Crystal  Space group  System  Functional  Computed E_gap [eV]  experiment
SrPb2F6  Immm  -  sX-LDA  5.66  -
Ti3GaAl2 (100) surface  C2/m, monoclinic  12.6 Å thick film  r2SCAN  0.00  -
RbBr2Cl  Cm  (010) surface, 12.8 Å film  HSE06  3.37  -
MoNi4 (101) surface  I4/m, tetragonal  6.0 Å thick film  HSE06  0.00  bulk MoNi4 (I4/m): band gap = 0 eV (metallic, no gap)